Computed values

Q: What does GGA-PBEsol give for ScAl2N3 (P3m1) (+2% biaxial strain in the (0001) plane, other dimensions held) (remark: without LO-TO splitting)?
A: The highest zone-center phonon frequency is 736 cm⁻¹.

Q: What does GGA-PBE give for ScInN2 (P-3m1, no. 164)?
A: The lowest optical phonon at the zone centre (negative if imaginary) is 73.19 cm⁻¹.

Q: What does PW91 give for NbW2Mo (Pmmm, no. 47) (biaxially strained by -1% in the (001) plane)?
A: The theoretical band gap is 0.00 eV.

Task: estimate the r²SCAN result for ZrSi5N8 (I-4, no. 82) (biaxially strained by +1.5% in the (001) plane) (remark: doubtful).
Answer: hole mass (harmonic mean over directions) 2.250 m_e

Task: estimate the rSCAN result for Mn2SeTe (P2/m, no. 10) (uniaxial strain ε = +3% along [001]).
Answer: net magnetic moment 0.00 μB per atom

Task: estimate the GGA-PBEsol result for BaCaTi2O6 (Fm-3m, no. 225) (cell parameters taken from BaSrTi2O6).
Answer: theoretical band gap 1.75 eV

Q: What does GGA-PBEsol give for dilithium oxide (Li2O) (Fm-3m, no. 225) (biaxially strained by +0.8% in the (111) plane)?
A: The volume is 8.1 Å³ per atom.
In the lab, unstrained Li2O (Fm-3m) shows a volume of 8.23 Å³/atom (diffraction).

Task: estimate the PET-MAD-S 1.6 (machine-learned potential) result for a sheet of La2GeBr2 (in-plane strain: +2.4%, biaxial).
Answer: energy relative to the unstrained cell 8.051 meV/atom and mean in-plane stress, positive in tension 1.523 N/m

Q: What does WC give for MnMoN2 (P-6m2, no. 187) (cell parameters taken from WMoN2)?
A: The density of states within about 0.2 eV of the Fermi level is 0.656 states/eV per atom, the mean Fermi velocity is 1.644 10⁵ m/s, the spin polarisation near the Fermi level is 33.00 % and the largest spin moment on one atom is 3.191 μB.

Q: What does MACE-MPA-0 (machine-learned potential) give for CdHg2Te3 (C2, no. 5)?
A: The volume is 33.7 Å³ per atom.

Task: estimate the rev-vdW-DF2 result for W2SeTe3 (P3m1) (-0.8% biaxial strain in the (0001) plane).
Answer: strain normal to the (0001) plane 0.383 %

Q: What does rigid-ion Morse (force field) give for MgZnO2 (Cm) (Cm order)?
A: The energy relative to the Pm order is -0.137 meV/atom.

Task: estimate the MACE-MPA-0 (machine-learned potential) result for Rb4ZrSe4 (P-43m, no. 215).
Answer: shear modulus (Hill average) 8.52 GPa, Young's modulus (Hill average) 21.58 GPa, elastic constant C11 28.96 GPa, elastic constant C12 8.62 GPa and elastic constant C44 7.57 GPa

Q: What does PBE+U give for Ni2PbSb3O8 (Ama2, no. 40)?
A: The theoretical gap between filled and empty bands at the mesh's k-points, which can be wider than the band gap (0 if under 0.1 eV) is 0.00 eV.

Q: What does GGA-PBEsol give for LaYAl2O6 (I-42m, no. 121) (uniaxial strain ε = +0.8% along [100])?
A: The volume is 10.5 Å³ per atom.

Q: What does GGA-PBEsol give for Ta2Nb2V2C5N (Pm) (+2% biaxial strain in the (001) plane)?
A: The density of states within about 0.4 eV of the Fermi level is 0.444 states/eV per atom, the energy relative to the unstrained cell is 8.853 meV/atom and the mean in-plane stress, positive in tension is 6.752 GPa.

Task: estimate the GGA-PBE result for Rb6GaAlO6 (Cm) (-2.4% biaxial strain in the (001) plane).
Answer: lattice constant a 7.218 Å, lattice constant b 11.40 Å, lattice constant c 7.119 Å, density 4.114 g/cm³, mean distance to the nearest neighbour 2.240 Å and shortest distance from O to its first shell of neighbours 1.779 Å

Q: What does CHGNet 0.3.0 (machine-learned potential) give for GeSi7C8 (P3m1, no. 156)?
A: The volume is 10.7 Å³ per atom.

Q: What does PET-OMat-S (machine-learned potential) give for TaTi3Si4 (Pmmm)?
A: The shear modulus (Hill average) is 52.48 GPa and the Young's modulus (Hill average) is 140.0 GPa.

Task: estimate the GW (G0W0 from PBE) result for ferroselite (iron diselenide).
Answer: theoretical smallest direct gap 0.729 eV

Task: estimate the GW (G0W0 from PBEsol) result for BaTiO3 (Amm2) (-1.2% biaxial strain in the (100) plane).
Answer: theoretical band gap 3.96 eV
When unstrained BaTiO3 (tetragonal perovskite) is measured, the band gap is 3.2 eV (approximate value).

Q: What does r²SCAN give for Nb2WCN2 (Pm, no. 6)?
A: The mean distance from the Nb site to its first shell of neighbours is 2.140 Å.

Task: estimate the GLLB-SC result for InGa2P2As (Imm2) (-1.2% uniaxial strain along [100]).
Answer: theoretical smallest direct gap 1.414 eV

Q: What does r²SCAN give for a sheet of Sn3SSe5 (in-plane strain: +2%, biaxial)?
A: The theoretical band gap is 1.21 eV.

Task: estimate the GGA-PBEsol result for HfZr3O8 (I-42m, no. 121) (biaxially strained by +1.5% in the (110) plane).
Answer: volume 11.3 Å³ per atom

Q: What does PBE+D4 give for Ga2AlNAs2 (I-4m2)?
A: The bulk modulus is 90 GPa.

Task: estimate the GGA-PBEsol result for HfGeTi2O8 (P2, no. 3) (biaxially strained by +1.2% in the (001) plane).
Answer: energy relative to the unstrained cell 2.900 meV/atom and mean in-plane stress, positive in tension 3.443 GPa

Task: estimate the GGA-PBE result for beta-trisilicon tetranitride (uniaxial strain ε = +1.6% along [0001]).
Answer: volume 10.7 Å³ per atom
Measurements on unstrained Si3N4 (P63/m) find a volume of 10.40 Å³/atom (295 K, diffraction).

Q: What does vdW-DF-cx give for SnGeO2 (P4/nmm) (remark: doubtful: it includes the strain energy of another functional's geometry)?
A: The formation energy is -1.33 eV per atom.

Q: What does GGA-PBEsol give for rutile-type nickelous fluoride (biaxially strained by -0.8% in the (001) plane) (remark: without LO-TO splitting)?
A: The highest zone-center phonon frequency is 500 cm⁻¹.

Task: estimate the r²SCAN result for Sn2Si4C3Ge3 (P3m1, no. 156).
Answer: formation energy 0.41 eV per atom

Task: estimate the PET-MAD-S 1.6 (machine-learned potential) result for MnP-type nickel monosilicide (sheared by +2.25% between the [010] and [100] axes).
Answer: energy relative to the unstrained cell 2.355 meV/atom and shear stress 2.831 GPa